We ran PBEsol on AgAlSiTeSe3 (P1) (remark: doubtful) and found that its conduction-band effective mass is 0.20 m_e.
When Mn2OsSi (Pmmm) (+2.4% biaxial strain in the (100) plane) is calculated with MACE-MPA-0 (machine-learned potential), the total energy per atom referenced to zero strain is 13.15 meV atom⁻¹ and the mean biaxial stress (tension positive) is 7.177 GPa.
When CaCdO2 (P4/mmm) is calculated with r²SCAN (remark: without LO-TO splitting), the top zone-centre optical mode is 406 cm-1.
We ran r²SCAN+D3(BJ) on BiS2 (P21) and found that its average distance from the Bi site to its 3 nearest neighbors is 2.738 Å.
When zinc-blende SnC (F-43m) is calculated with PBEsol, the V/N is 15.9 Å3/atom.
We ran vdW-DF-cx on NbAl2 (P6/mmm) and found that its V/N is 16.3 Å3/atom.
When SrSi2 (Pnma) is calculated with HSE06, the theoretical band gap is 1.18 eV. As measured, SrSi2 (P4132) has a band gap of 0.04 eV (infrared optical conductivity).
When CoPt7Ge2 (Cm) is calculated with r²SCAN, the theoretical density is 16.44 g/cm3, the mean nearest-neighbor separation is 2.502 Å, the cell parameter a is 7.907 Å, the unit cell dimension b is 7.770 Å, the cell length c is 5.524 Å and the conventional unit cell angle β is 110.9 deg.
We ran HSE03 on Si3CSn2 (Imm2) (+1.5% biaxial strain in the (100) plane, other dimensions held) and found that its density of states within about 0.2 eV of the Fermi energy is 0.104 states/eV per atom, its total energy per atom referenced to zero strain is 6.183 meV atom⁻¹ and its mean biaxial stress (tension positive) is 3.119 GPa.
We ran r²SCAN on TaW5Mo2 (I4/mmm) and found that its cell parameter a is 6.356 Å, its cell length c is 6.356 Å, its theoretical density is 16.71 g/cm3 and its mean nearest-neighbor separation is 2.752 Å.
We ran HSE06 on Sc4Fe3Ru (Im-3m) (remark: doubtful: the cell isn't fully relaxed) and found that its theoretical band gap is 0.00 eV.
We ran HSE06 on CaCr2As2 (P-3m1) (remark: not the ground state) and found that its density of states within about 0.2 eV of the Fermi energy is 0.198 states/eV per atom, its spin polarization around the Fermi energy is 100 %, its GH is 32.69 GPa, its Young's modulus (Voigt–Reuss–Hill average) is 83.44 GPa, its single-crystal elastic constant C11 is 107.7 GPa and its single-crystal elastic constant C12 is 51.96 GPa.
When La2Co2SnSi (P4mm) is calculated with MACE-MPA-0 (machine-learned potential), the V/N is 21.8 Å3/atom.
When Rb2V2Br3Cl3 (Pm) is calculated with r²SCAN (remark: not the ground state), the maximum zone-centre phonon frequency ω_max of the modelled cell is 314.1 cm-1.
We ran r²SCAN on K2MgPbTe4 (I-42m) and found that its formation energy from the elements is -0.85 eV/atom.
We ran SCAN+rVV10 on Ir4Co (I4/m) and found that its V/N is 13.0 Å3/atom.
We ran HSE06 on ZrSi2C3 (Imm2) and found that its theoretical band gap is 1.11 eV.
When Ru3Al (Fm-3m) is calculated with revTPSS, the V/N is 13.6 Å3/atom.
When ordered PbGe0.5Sn0.5 (R-3m) is calculated with LDA, the density of states within about 0.2 eV of the Fermi energy is 0.135 states/eV per atom, the GH is 21.54 GPa, the Young's modulus (Voigt–Reuss–Hill average) is 55.25 GPa, the single-crystal elastic constant C11 is 74.18 GPa, the single-crystal elastic constant C12 is 25.57 GPa and the single-crystal elastic constant C13 is 26.13 GPa.
When ordered Mg0.75Zn0.25O (Pmm2) (at 12 GPa) is calculated with r²SCAN, the cell parameter a is 3.406 Å, the unit cell dimension b is 4.124 Å, the cell length c is 5.862 Å, the theoretical density is 4.081 g/cm3, the mean nearest-neighbor separation is 1.955 Å and the shortest Mg–X distance (X in the first shell) is 1.944 Å.
We ran LDA on Sr4GeSe5 (I4) (on the lattice of Ca4GeSe5) and found that its theoretical band gap is 1.41 eV.
When ZnGaAlS2O2 (C2) is calculated with PBEsol, the direction-averaged hole mass mh (harmonic mean) is 0.645 m_e, the GH is 33.49 GPa, the Young's modulus (Voigt–Reuss–Hill average) is 86.38 GPa, the maximum zone-centre phonon frequency ω_max of the modelled cell is 686.2 cm-1, the energy of mixing ΔE_mix (reference states: ZnGaAlS4 and ZnGaAlO4, both in space group I-4) is 67.02 meV atom⁻¹ and the Poisson's ratio (Voigt–Reuss–Hill average) is 0.289.
We ran r²SCAN+rVV10 on SnSO (P21212) and found that its theoretical density is 4.927 g/cm3, its mean nearest-neighbor separation is 2.062 Å, its cell parameter a is 4.723 Å, its unit cell dimension b is 5.677 Å, its cell length c is 8.385 Å and its average first-shell bond length around the Sn site is 2.122 Å. When SnSO (phase not stated) is measured, the density is 5.31 g/cm³ (experimental, not X-ray).
We ran PET-OMat-S (machine-learned potential) on CuAl (Pm-3m) (+1.6% biaxial strain in the (001) plane) and found that its V/N is 13.2 Å3/atom. When unstrained CuAl (C2/m) is measured, the volume is 14.03 Å³/atom (diffraction).
We ran LDA on ZrInZn2 (P4/mmm) (remark: doubtful) and found that its average Fermi velocity is 5.964 10⁵ m/s.
When In5GaSb6 (P3m1) is calculated with r²SCAN, the lowest zone-centre optic mode frequency (negative when imaginary) is 23.41 cm-1, the orientation-averaged phonon thermal conductivity at 300 K is 10.19 W/m-K, the lattice thermal conductivity perpendicular to the c axis at 300 K is 10.91 W/m-K and the lattice thermal conductivity (κxx + κyy + κzz)/3 at 300 K with one isotope per element is 10.25 W/m-K.
We ran LDA on YPd2In (Fm-3m) and found that its formation energy from the elements is -0.88 eV/atom.
When ZrAu5Sb (P4/mmm) is calculated with mBEEF, the V/N is 19.8 Å3/atom.
We ran MGGAC on Ca4As2HBr (R-3m) and found that its conduction-band effective mass is 0.63 m_e.
When AlVO4 (P2/c) (at 3 GPa) is calculated with PBEsol, the V/N is 9.0 Å3/atom.
When ScLaAgCu (F-43m) is calculated with r²SCAN+SOC (remark: doubtful), the average Fermi velocity is 3.472 10⁵ m/s.
We ran r²SCAN on Hg2Cd4SeTe5 (P3m1) (remark: doubtful) and found that its lattice thermal conductivity perpendicular to the c axis at 300 K is 1.430 W/m-K.